Simulation summary

Q: What does r²SCAN+rVV10 give for MoRu2Ni2(110) surface (I4mm) (t_film = 5.5 Å)?
A: The vacuum work function is 4.8 eV.

Q: What does DFT (r2SCAN) give for the (100) surface of SrAgIn2Sn (I4mm) (4.6 Å film)?
A: The vacuum work function is 4.0 eV.

Q: What does DFT (r2SCAN) give for Pd2Au2AgCu2 (C2/m)?
A: The near-Fermi-level density of states (DOS, window half-width ≈ 0.2 eV) is 0.278 states/eV per atom.

Task: estimate the HSE06+D3 result for SnPtO4 (C2/m).
Answer: average electron effective mass 0.95 mₑ

Task: estimate the hybrid DFT (HSE06) result for Ba6Mg2In(001) surface (Fmmm) (t_film = 9.1 Å) (remark: doubtful).
Answer: near-Fermi-level density of states (DOS, window half-width ≈ 0.2 eV) 1.028 states/eV per atom

Q: What does SevenNet-l3i5 (machine-learned potential) give for Ca5MgS6 (C2/m)?
A: The atomic volume is 22 Å3/atom.

Task: estimate the DFT (r2SCAN) result for Ta2VIr3Rh3Co3 (P-1).
Answer: volumetric mass density 15.23 g/cm^3, average nearest-neighbor distance 2.621 Å, unit-cell edge length a 5.307 Å, b-axis length 5.316 Å, lattice parameter c 6.528 Å and V–neighbour distance averaged over the 12 closest atoms 2.646 Å

Task: estimate the TASK result for Tl3BS3 (P21/m).
Answer: theoretical largest eigenvalue gap in the neighborhood of the Fermi level 2.396 eV and theoretical energy gap between occupied and unoccupied states 2.396 eV

Task: estimate the r²SCAN+rVV10+SOC result for Co_Cu in LaYCu2 (Fm-3m) (site fraction 1/16).
Answer: near-Fermi-level density of states (DOS, window half-width ≈ 0.4 eV) 0.746 states/eV per atom

Task: estimate the PBEsol+DMFT result for neutral v_W (site 1 of 3) in VW3CN3 (P3m1) (32-atom host supercell).
Answer: largest screened d-shell local moment in the paramagnetic phase 0.139 Bohr magnetons and largest unscreened (instantaneous) d-shell local moment 1.708 Bohr magnetons

Task: estimate the DFT-PBEsol result for L12 Pt3Pb (Pm-3m).
Answer: near-Fermi-level density of states (DOS, window half-width ≈ 0.4 eV) 0.343 states/eV per atom, Hill-averaged shear modulus GH 52.63 GPa, polycrystalline Young's modulus (Hill) 145.4 GPa, elastic tensor component C11 255.3 GPa, elastic tensor component C12 179.0 GPa and elastic tensor component C44 65.32 GPa

Task: estimate the DFT (r2SCAN) result for ordered PdSe0.5S1.5(100) surface (P21) (t_film = 17.3 Å).
Answer: average nearest-neighbor distance 2.214 Å, extent of the slab's atomic coordinates along the surface normal 15.97 Å and shortest interatomic distance 2.073 Å

Q: What does DFT-PBEsol give for Rb2NaRhCl6 (P-3m1)?
A: The atomic volume is 28 Å3/atom.

As measured, MnPt3 (Pm-3m) has a volume of 14.80 Å³/atom (diffraction).
Task: estimate the DFT-PBEsol result for Cu3Au-type MnPt3.
Answer: atomic volume 15 Å3/atom

Task: estimate the DFT (r2SCAN) result for Hf2CN(100) surface (P4/nmm) (t_film = 6.4 Å).
Answer: theoretical band-gap energy 0.0 eV

Task: estimate the DFT (LDA) result for CaAu2GaAl(100) surface (P4/nmm) (t_film = 8.6 Å) (remark: doubtful: it includes the strain energy of another functional's geometry).
Answer: γ_surf 1.1 J/m2

Q: What does BEEF-vdW give for S_O (site 1 of 2) in Ca5VO6 (C2/m) (site fraction 1/24) (remark: not the ground state; doubtful: it includes the strain energy of another functional's geometry)?
A: The energy of substitution is 3.1 eV.

Q: What does DFT (r2SCAN) give for the (10-10) surface of LaPtPdIn (P63mc) (4.0 Å film)?
A: The near-Fermi-level density of states (DOS, window half-width ≈ 0.2 eV) is 0.704 states/eV per atom.

In experiments on bulk CuAlBr4 (P-42c), the optical gap is 4.39 eV (powder, diffuse reflectance onset).
Task: estimate the hybrid DFT (HSE06) result for the (101) surface of α-CuAlBr4 (P-42c) (5.0 Å film).
Answer: theoretical band-gap energy 4.5 eV

Task: estimate the DFT (r2SCAN) result for SrZn3(11-20) surface (R-3m) (t_film = 6.5 Å).
Answer: vacuum work function 3.5 eV

Task: estimate the OFR2 result for CaIr4Zn8 (I4/mmm).
Answer: near-Fermi-level density of states (DOS, window half-width ≈ 0.4 eV) 0.372 states/eV per atom

Task: estimate the hybrid DFT (HSE06) result for Sn6B3O9Br2Cl (R3).
Answer: volumetric mass density 4.431 g/cm^3, average nearest-neighbor distance 1.893 Å, unit-cell edge length a 8.436 Å, lattice parameter c 19.77 Å, Br–neighbour distance averaged over the 14 closest atoms 3.464 Å and Cl–neighbour distance averaged over the 14 closest atoms 3.455 Å

Task: estimate the mBEEF result for Ga6P5Sb(010) surface (Cm) (t_film = 17.6 Å).
Answer: electron affinity 4.4 eV

Q: What does r²SCAN+D3(BJ) give for neutral V_Se (site 5 of 5) in ordered Hf0.5Zr0.5Se1.25Te0.75 (P3m1) (36-atom host supercell)?
A: The near-Fermi-level density of states (DOS, window half-width ≈ 0.4 eV) is 0.333 states/eV per atom.

Q: What does DFT (r2SCAN) give for Sc2CoSiGe(010) surface (C2/m) (t_film = 3.9 Å)?
A: The γ_surf is 2.0 J/m2.

Q: What does DFT (r2SCAN) give for Ni_Zn in ilmenite-type ZnGeO3 (site fraction 1/8)?
A: The energy of substitution is 1.0 eV.

Task: estimate the DFT-PBEsol result for Ag substituting for Al (site 1 of 2) in D022 NbAl3 (I4/mmm) (1 in 27).
Answer: near-Fermi-level density of states (DOS, window half-width ≈ 0.4 eV) 0.275 states/eV per atom

Task: estimate the PET-OMAD-S (machine-learned potential) result for neutral V_N (next to 3 Al and 1 Ga) in GaAl2N2As (P1) (24-atom supercell, referenced to the pure elements).
Answer: formation enthalpy 4.0 eV

Q: What does hybrid DFT (HSE06) give for Li_Mg (site 3 of 5) in Mg15Sc (P-6m2) (site fraction 1/45)?
A: The near-Fermi-level density of states (DOS, window half-width ≈ 0.4 eV) is 0.395 states/eV per atom.

Task: estimate the hybrid DFT (HSE06) result for the (11-20) surface of Cs5CuBi2 (R-3m) (6.4 Å film).
Answer: theoretical lowest direct band-gap energy E_dir 0.486 eV

Q: What does hybrid DFT (HSE06) give for CrCuAl(101) surface (P4/nmm) (t_film = 8.3 Å)?
A: The vacuum work function is 3.9 eV.

Q: What does DFT (r2SCAN) give for the (110) surface of MoGeSi (P4/mmm) (9.2 Å film)?
A: The γ_surf is 2.0 J/m2.